Computed values

Experimentally, Ag2HgI4 (I-4) has a band gap of 2.45 eV (nanostructure, diffuse reflectance). Within PBEsol, Ag₂HgI₄ (P4̄2m) is found to have a calculated direct gap Eg,dir of 0.973 eV.

BiGaO₃ (Pcca) (+0.75% (010) biaxial strain) was studied in r²SCAN, where its frequency of the lowest Γ-point optical mode (negative values denote imaginary frequencies) equals 16.30 1/cm, its ε∞ (isotropic average) equals 4.751 and its static refractive index n(0) averaged over directions equals 2.180.

Within PBEsol, antiperovskite Gd₃AlC (-3.6% (001) biaxial strain) is found to have a net magnetic moment μ of 4.2 μB per atom.

Y₃As₂Bi (P3̄m1) (-0.8% (0001) biaxial strain) was studied in r²SCAN, where its frequency of the lowest Γ-point optical mode (negative values denote imaginary frequencies) equals 83.35 1/cm.

MgHf3O4 (Pm-3m) was studied in SCAN, where its calculated bandgap energy equals 0.0 eV.

TaMo₃CN (Imm2) was studied in PET-OMAD-S (machine-learned potential), where its bulk modulus B0 equals 263 GPa.

Within r²SCAN, CaMg₅Bi₄ (P3̄m1) is found to have a ΔEf of -0.5 eV per atom.

Within r²SCAN, Ba₃Sc₄O₉ (R3̄m) is found to have an average volume per atom of 14 Å^3/atom.

BeHg₂STe₂ (P3m1) was studied in r²SCAN+SOC, where its calculated bandgap energy equals 0.0 eV.

Within LDA, Pb₃CdSe₂Te₂ (R3m) is found to have an electron effective mass of 0.19 m0.

Within rev-vdW-DF2, ordered GaSe₀.₇₅S₀.₂₅ (P6₃mc) is found to have a directional harmonic mean hole mass ⟨1/mh*⟩⁻¹ of 0.283 m0.

NiCuAl₂ (I4̄m2) was studied in HSEsol, where its frequency of the lowest Γ-point optical mode (negative values denote imaginary frequencies) equals 170.8 1/cm.

Within PBEsol, ordered CoPSe₀.₂₅S₀.₇₅ (R3) (+1.2% (101̄0) biaxial strain) is found to have a frequency of the lowest Γ-point optical mode (negative values denote imaginary frequencies) of 176.9 1/cm, an ε∞ (isotropic average) of 21.52 and a static refractive index n(0) averaged over directions of 4.639.

Cs₂SnF₃Br (I4mm) was studied in r²SCAN, where its ε∞ (isotropic average) equals 2.621, its static refractive index n(0) averaged over directions equals 1.619 and its refractive index difference ne − no equals -0.069.

Sr₄ZnIn (P4/mmm) was studied in PBEsol, where its average volume per atom equals 37 Å^3/atom.

Within PBEsol, ordered Sn₀.₂₅Si₀.₇₅ (Cmcm) is found to have a density of states within about 0.2 eV of the Fermi energy of 0.184 states/eV per atom.

Within r²SCAN, ordered BaZr₀.₅Ti₀.₅N₂ (P4mm) (-1.2% (001) biaxial strain) is found to have a calculated bandgap energy of 1.2 eV.

BaIr₂Ru (R3m) was studied in MACE-MPA-0 (machine-learned potential) (remark: without LO-TO splitting), where its top zone-centre optical mode equals 140 1/cm.

BaIrAsO₆ (P312) was studied in r²SCAN, where its ΔEf equals -1.7 eV per atom.

Within SevenNet-0+D3(BJ) (machine-learned potential), LaYNb2O8 (I-4) (remark: without LO-TO splitting) is found to have a top zone-centre optical mode of 773 1/cm.

Within r²SCAN, KNaCu2Se2 (P-3m1) is found to have a directional harmonic mean hole mass ⟨1/mh*⟩⁻¹ of 0.205 m0.

ordered Ge₀.₅Si₀.₅O₂ (Cmmm) was studied in PET-OMAD-S+D3(BJ) (machine-learned potential), where its average volume per atom equals 9 Å^3/atom.

Within DSH+SOC, La₄S₂TeSeH₄ (C2/m) (+0.75% (010) biaxial strain) is found to have a calculated direct gap Eg,dir of 2.961 eV.

Within vdW-DF-cx, YCo₂P₂ (I4/mmm) (remark: doubtful: it includes the strain energy of another functional's geometry) is found to have a ΔEf of -1.1 eV per atom.

Zr3TiN (Pm-3m) was studied in r²SCAN, where its lattice parameter a equals 4.497 Å, its density equals 6.128 g/cm^3 and its average nearest-neighbor distance ⟨dNN⟩ equals 2.435 Å.

Within r²SCAN+D3(BJ)-ATM, SrSnWO₆ (P312) is found to have a static εr of 15.

Within RPA@PBEsol, TiCo2In (Fm-3m) (remark: doubtful: it includes the strain energy of another functional's geometry) is found to have a ΔEf of -0.3 eV per atom.

Ba₂YTaO₆ (C2/m) was studied in WC, where its frequency of the lowest Γ-point optical mode (negative values denote imaginary frequencies) equals 29.35 1/cm.

Within EV93, BaY₂O₄ (Fd3̄m) is found to have an electron effective mass of 0.52 m0.

CaPdAl₆ (P4/mmm) (-1.6% (001) biaxial strain) was studied in vdW-DF-cx (remark: doubtful), where its strain energy equals 2.953 meV atom⁻¹.

Ba₃Lu₄O₉ (R32) (under +3.6% shear between [112̄0] and [11̄00]) was studied in PET-OMAD-S+D3(BJ) (machine-learned potential), where its strain energy equals 1.380 meV atom⁻¹ and its σ_shear equals 1.392 GPa.

AgCd2Ga (R3m) was studied in PBEsol, where its average volume per atom equals 19 Å^3/atom.